PET-OMat-S (machine-learned potential) predicts that Ta2WMo2 [I4mm] has a lowest optical phonon frequency at Γ (imaginary shown as negative) of 87.22 cm⁻¹. HSE12 predicts that PtAu5 [C2/m] (at 8 GPa) has a cell volume per atom of 16 Å3/atom. HSE06 hybrid DFT predicts that KHS [Cmcm] has an a-axis lattice constant of 4.740 Å, a cell length b of 7.038 Å, a cell length c of 8.381 Å, a calculated density of 1.715 g/cm³ and a mean nearest-neighbour distance of 1.956 Å. In experiments on KHS (B22, R-3m), the density is 1.71 g/cm³. rev-vdW-DF2 gives Ca2BiSb2 [Immm] a cell volume per atom of 31 Å3/atom. MS2 gives Nb2IrZn [P4/mmm] a near-Fermi-level density of states (DOS, window half-width ≈ 0.2 eV) of 0.761 states/eV per atom and a mean carrier speed at the Fermi energy of 4.560 10⁵ m/s. vdW-DF2 predicts that Ba2CuO2F2 [I4/mmm] has a cell volume per atom of 17 Å3/atom. r2SCAN meta-GGA gives In4GaNAs4 [I-4] an enthalpy of formation of -0.3 eV/atom. r2SCAN meta-GGA predicts that HfTiRuPtSb2 [Cc] (+2.4% uniaxial strain along [010], other dimensions held) (remark: without LO-TO splitting) has a top zone-centre optical mode of 246 cm⁻¹. DFT (PBEsol) predicts that Ta4NbCN4 [P3m1] has an incompressibility of 345 GPa. AM05 gives YScC [P2/m] (+2.4% uniaxial strain along [010]) a near-Fermi-level density of states (DOS, window half-width ≈ 0.2 eV) of 0.936 states/eV per atom, a strain energy per atom of 4.864 meV per atom and a uniaxial stress σ (positive in tension) of 3.203 GPa. PET-OMAD-S (machine-learned potential) predicts that In3AlSbAs3 [Pmm2] has an enthalpy of formation of -0.2 eV/atom. r2SCAN meta-GGA predicts that Cu5Ga [Cmmm] (+1% biaxial strain in the (001) plane) has a lowest optical phonon frequency at Γ (imaginary shown as negative) of 135.1 cm⁻¹. MS0 predicts that ZrNbSe4 [P2/m] (remark: doubtful: it includes the strain energy of another functional's geometry) has an enthalpy of formation of -1.1 eV/atom. r²SCAN+SOC predicts that Ga3AlNSb3 [Pmm2] has a near-Fermi-level density of states (DOS, window half-width ≈ 0.2 eV) of 0.127 states/eV per atom. r²SCANh gives BaTa2O6 [P4/mmm] (on the lattice of SrTa2O6) a calculated minimum direct band gap of 3.930 eV. Experiment gives unstrained BaTa2O6 (tetragonal, P4/mbm) a band gap of 3.8 eV. N12 predicts that Li2O [P42/mnm] has a cell volume per atom of 9 Å3/atom. In experiments on Li2O (Fm-3m), the volume is 8.18 Å³/atom (diffraction). BEEF-vdW gives NiPTe [P3m1] an incompressibility of 44 GPa. DFT (PBEsol) predicts that Al7GaC2O8 [Cm] has an arithmetic mean of the Voigt and Reuss shear moduli of 64.29 GPa, a Hill-averaged Young's modulus of 164.8 GPa, a highest phonon frequency at q = 0 for the cell used in the calculation of 883.1 cm⁻¹, an enthalpy of mixing ΔH_mix from the Cmc21 end members Al4CO4 and Ga4CO4 of 1.523 meV per atom, a νH of 0.281 and a vL (polycrystal) of 8.392 km s⁻¹. RPA@PBEsol gives NbNiIrPt [Pmmm] (remark: doubtful: it includes the strain energy of another functional's geometry) an enthalpy of formation of -0.5 eV/atom. TM gives Ba2BO3Br [P-3m1] a cell volume per atom of 21 Å3/atom. rVV10 predicts that IBrCl2 [P-1] has an enthalpy of formation of -0.5 eV/atom. r²SCAN+SOC gives TlAlF4 [P4/mmm] a cell volume per atom of 14 Å3/atom. As measured, TlAlF4 (P4/mmm) has a volume of 14.36 Å³/atom (diffraction). DFT (PBEsol) predicts that PtMg2 [Fm-3m] has a highest phonon frequency at q = 0 for the cell used in the calculation of 304.9 cm⁻¹. r2SCAN meta-GGA gives MgZn2SSe2 [I-4m2] (+3% biaxial strain in the (100) plane) a cell volume per atom of 24 Å3/atom. HISS gives In2Ga3AlP6 [Pmm2] (on the lattice of In2Ga3AlAs6) a calculated minimum direct band gap of 1.772 eV. HSE06 hybrid DFT gives LaCdGa2Al [I-4m2] a lowest optical phonon frequency at Γ (imaginary shown as negative) of 37.22 cm⁻¹. HSE12 gives Ru3Zn [P-6m2] a cell volume per atom of 13 Å3/atom. r2SCAN meta-GGA gives HfNb5Pd2 [Immm] (-1% biaxial strain in the (100) plane) an a-axis lattice constant of 3.592 Å, a cell length b of 4.367 Å, a cell length c of 17.82 Å, a calculated density of 10.16 g/cm³, a mean nearest-neighbour distance of 2.769 Å and a shortest Pd nearest-neighbour distance of 2.736 Å. DFT-LDA gives Rh3Ga [Pm-3m] (remark: without LO-TO splitting) a top zone-centre optical mode of 234 cm⁻¹. SevenNet-0 (machine-learned potential) gives HfMn2O6 [P-31m] (remark: not the ground state) a cell volume per atom of 11 Å3/atom. PET-MAD-S 1.6 (machine-learned potential) predicts that RbNaS [F-43m] has a lowest optical phonon frequency at Γ (imaginary shown as negative) of 103.4 cm⁻¹. HSE06 hybrid DFT gives Li2Ga2Se3Te [C2] a calculated minimum direct band gap of 2.924 eV.